Calculated properties

According to GFN1-xTB (tight binding), Si₄C₃Ge in #156 has a calculated band gap of 0.00 eV.

According to PET-OMAD-S+D3(BJ) (machine-learned potential), ordered In₀.₇₅Al₀.₂₅As in #160 has a mean atomic volume of 26.0 Å³ per atom.

At the PBE+D3(BJ) level, SnPtS₄ in #156 shows a mh* (harmonic average over directions) of 0.950 m_e.

At the revTPSS level, MnSb in #194 shows a D(E) averaged from about 0.2 eV below to about 0.2 eV above EF of 0.556 states/eV per atom, a spin polarisation in the vicinity of the Fermi level of -6.79 % and a highest spin moment of any atom of 3.245 Bohr magnetons. Experimentally, MnSb (P63/mmc) has an ordered moment of 3.3 μB (NiAs type, powder, for Mn, 293 K, magnetic form factor extrapolated to zero scattering vector, neutron diffraction).

According to r2SCAN, fcc Cu has an elastic stiffness coefficient c44 of 92.08 GPa, a ν (Hill average) of 0.343, a polycrystalline longitudinal sound velocity of 5.113 km/s, a transverse acoustic velocity vT in polycrystalline form of 2.502 km/s and a Debye temperature derived from elastic moduli of 371.5 K. In the lab, Cu (Fm-3m) shows a C44 of 75.3 GPa, a Poisson's ratio of 0.35 (fcc), a longitudinal speed of sound of 4.6 km/s (commercially pure copper M2), a transverse speed of sound of 2.31 km/s (fcc, polycrystal) and a Debye temperature of 343 K (calorimetric, low temperature).

According to PBE, SnSi₂O₆ in #5 (+1% [100] uniaxial strain) has a mean atomic volume of 15.0 Å³ per atom.

According to PBEsol, Ba₂SnTiO₆ in #123 (at 2 GPa) (remark: doubtful) has a mh* (harmonic average over directions) of 1.144 m_e.

According to PBE, Heusler MnCo2Si in Fm-3m has a magnetic moment per atom of 1.25 μ_B/atom. Experimentally, it has a saturation moment per atom of 1.25 μB (L2_1 Heusler).

At the PET-OMat-S (machine-learned potential) level, B20 CoGe in #198 shows a mean atomic volume of 12.5 Å³ per atom.

According to PBE, Ge₂SiN₄ in #11 ((010) plane strained biaxially by -2.4%) has a mean atomic volume of 11.7 Å³ per atom.

According to PET-OMat-S (machine-learned potential), Pt₃In₃BC in #38 has a lowest ω_opt(Γ) (< 0 if imaginary) of -26.40 cm⁻¹.

According to PBE, MgSc₂C₂ in #187 ((0001) plane strained biaxially by +1%) (remark: without LO-TO splitting) has a highest Γ-point phonon frequency of 579 cm⁻¹.